{"compound": "Ta2Nb3N5", "space_group": "R-3m", "method": "PET-MAD-S 1.6 (machine-learned potential)", "elastic stiffness coefficient c44 [GPa]": 153.2, "Poisson's ratio νH in the Hill approximation": 0.357, "longitudinal sound velocity vl (polycrystalline) [km s⁻¹]": 5.644, "transverse sound velocity vt of the polycrystalline aggregate [km s⁻¹]": 2.660, "Debye temperature derived from elastic moduli [K]": 403.6}
{"compound": "tetragonal SrSnSe2", "space_group": "#123", "method": "PET-MAD-S 1.6 (machine-learned potential)", "total energy with respect to the R-3m-ordered phase [meV per atom]": -45.96}
{"compound": "hexagonal Tl3Ge", "space_group": "#194", "method": "LDA", "ΔEf [eV/atom]": 0.17}
{"compound": "trigonal YScMn2O6", "space_group": "#164", "method": "PET-OMat-S (machine-learned potential)", "G_Hill [GPa]": 68.00, "aggregate Young's modulus Y (VRH) [GPa]": 178.9, "elastic stiffness coefficient c11 [GPa]": 232.4, "elastic stiffness coefficient c12 [GPa]": 125.4, "elastic stiffness coefficient c13 [GPa]": 123.1, "elastic stiffness coefficient c33 [GPa]": 246.8}
{"compound": "tetragonal Nb2AgCu", "space_group": "#99", "method": "PET-MAD-S 1.6 (machine-learned potential)", "lowest q = 0 optical phonon frequency ν_opt (minus sign if imaginary) [1/cm]": 122.5}
{"compound": "orthorhombic AgCuAs2S2", "space_group": "#31", "system": "[100] axis strained uniaxially by -0.5%", "method": "PET-OMAD-S (machine-learned potential)", "V/N [Å³ per atom]": 20.7}
{"compound": "tetragonal Co2Ni3Si10", "space_group": "#139", "method": "BLYP", "ΔEf [eV/atom]": -0.18}
{"compound": "TaB2", "space_group": "P6/mmm", "system": "on the lattice of VB2", "method": "MS2", "electronic density of states near the Fermi level (within about 0.2 eV) [states/eV per atom]": 0.242, "average Fermi velocity [10⁵ m/s]": 10.83}
{"compound": "SnGeSe2", "system": "sheet, +3.2% uniaxial strain in its plane, at right angles to a shortest lattice vector", "method": "HSE06", "remark": "doubtful", "electron affinity (EA) [eV]": 3.23}
{"compound": "MgCuCl4", "system": "2D sheet", "method": "AM05", "electronic density of states near the Fermi level (within about 0.2 eV) [states/eV per atom]": 0.632, "DOS spin polarization near EF [%]": -94.91, "maximum site-projected spin moment [μ_B]": 0.531}
{"compound": "In2GaAs3", "space_group": "Imm2", "method": "SevenNet-l3i5 (machine-learned potential)", "lowest q = 0 optical phonon frequency ν_opt (minus sign if imaginary) [1/cm]": 57.05}
{"compound": "hexagonal WNbO4", "space_group": "#187", "method": "r2SCAN+D3(BJ)-ATM", "V/N [Å³ per atom]": 11.9}
{"compound": "dyscrasite (Ag3Sb)", "space_group": "#25", "method": "rSCAN", "electronic density of states near the Fermi level (within about 0.2 eV) [states/eV per atom]": 0.286, "average Fermi velocity [10⁵ m/s]": 9.477}
{"compound": "tetragonal Pb2TiNbO6", "space_group": "#123", "method": "PBEsol", "electronic density of states near the Fermi level (within about 0.2 eV) [states/eV per atom]": 0.241}
{"compound": "LaNi3B2", "space_group": "P6/mmm", "method": "MS2", "calculated bandgap [eV]": 0.00}
{"compound": "orthorhombic YVCoAg", "space_group": "#38", "method": "r²SCAN", "electronic density of states near the Fermi level (within about 0.2 eV) [states/eV per atom]": 0.589, "average Fermi velocity [10⁵ m/s]": 2.155}
{"compound": "tetragonal ordered CdS0.8Se0.2", "space_group": "#139", "method": "LDA", "V/N [Å³ per atom]": 19.7}
{"compound": "trigonal HfZr3Mo2N6", "space_group": "#164", "method": "PBE", "remark": "doubtful: it includes the strain energy of another functional's geometry", "ΔEf [eV/atom]": -1.04}
{"compound": "trigonal VSn3S7Se", "space_group": "#156", "system": "-2% isotropic strain within the (0001) plane", "method": "rev-vdW-DF2", "total magnetic moment per atom [Bohr magnetons per atom]": 0.09}
{"compound": "rhombohedral ordered Si0.5Ge0.5", "space_group": "#160", "system": "+1% isotropic strain within the (11-20) plane", "method": "PBEsol", "unit cell dimension a [Å]": 3.947, "cell parameter along the c axis [Å]": 38.77, "volumetric mass density [g cm⁻³]": 3.866, "average nearest-neighbour interatomic distance [Å]": 2.399, "minimum first-shell coordination distance d_min of Ge [Å]": 2.405, "maximum distance from Ge to its first-shell neighbors [Å]": 2.472}
{"compound": "hexagonal LaAgO2", "space_group": "#187", "system": "-4.5% isotropic strain within the (0001) plane", "method": "r²SCAN", "remark": "doubtful: it includes the strain energy of another functional's geometry", "strain energy Es [meV per atom]": 30.01}
{"compound": "orthorhombic CrSbO4", "space_group": "#63", "method": "SCAN", "remark": "not the ground state; doubtful", "electron effective mass [m_e]": 0.41}
{"compound": "YCl3", "system": "2D sheet, in the InCl3 lattice", "method": "PW91", "electron affinity (EA) [eV]": 3.64}
{"compound": "rhombohedral Cd5S2SeTe2", "space_group": "#160", "system": "[0001] axis strained uniaxially by -0.75%", "method": "r²SCAN", "unit cell dimension a [Å]": 4.391, "cell parameter along the c axis [Å]": 53.43, "volumetric mass density [g cm⁻³]": 5.362, "average nearest-neighbour interatomic distance [Å]": 2.623, "minimum first-shell coordination distance d_min of Cd [Å]": 2.533, "maximum distance from Cd to its first-shell neighbors [Å]": 2.827}
{"compound": "ordered CdS0.5Se0.5", "system": "2D sheet", "method": "r²SCAN", "electron affinity (EA) [eV]": 4.29}
{"compound": "cubic Si", "space_group": "#217", "system": "P = 1.5 GPa", "measured": "Si (Fd-3m) at ambient pressure: volume = 20.02 Å³/atom (diffraction)", "method": "PBE", "V/N [Å³ per atom]": 22.0}
{"compound": "trigonal YbCrMnBi2", "space_group": "#156", "system": "+1% isotropic strain within the (0001) plane", "method": "PBE", "unit cell dimension a [Å]": 4.477, "cell parameter along the c axis [Å]": 7.773, "volumetric mass density [g cm⁻³]": 8.588, "average nearest-neighbour interatomic distance [Å]": 2.867, "minimum first-shell coordination distance d_min of Bi [Å]": 2.782, "maximum distance from Bi to its first-shell neighbors [Å]": 2.836}
{"compound": "trigonal Sn5Si7", "space_group": "#156", "system": "-0.8% isotropic strain within the (10-10) plane", "method": "LDA", "calculated bandgap [eV]": 0.00}
{"compound": "orthorhombic HfTaTi2Si4", "space_group": "#47", "method": "WC", "remark": "doubtful: it includes the strain energy of another functional's geometry", "ΔEf [eV/atom]": -0.47}
{"compound": "hexagonal Cd2In2O5", "space_group": "#194", "method": "MACE-MPA-0 (machine-learned potential)", "bulk modulus B0 [GPa]": 117}
{"compound": "trigonal Ga4Te2SeS", "space_group": "#156", "method": "PBE+D3(BJ)", "V/N [Å³ per atom]": 26.6}
{"compound": "rhombohedral Ni3Au", "space_group": "#166", "measured": "Ni0.75Au0.25 (alloy, Fm-3m): saturation moment per atom = 0.32 μB (quenched solid solution, from saturation magnetisation extrapolated to 0 K)", "method": "PBEsol", "total magnetic moment per atom [Bohr magnetons per atom]": 0.43}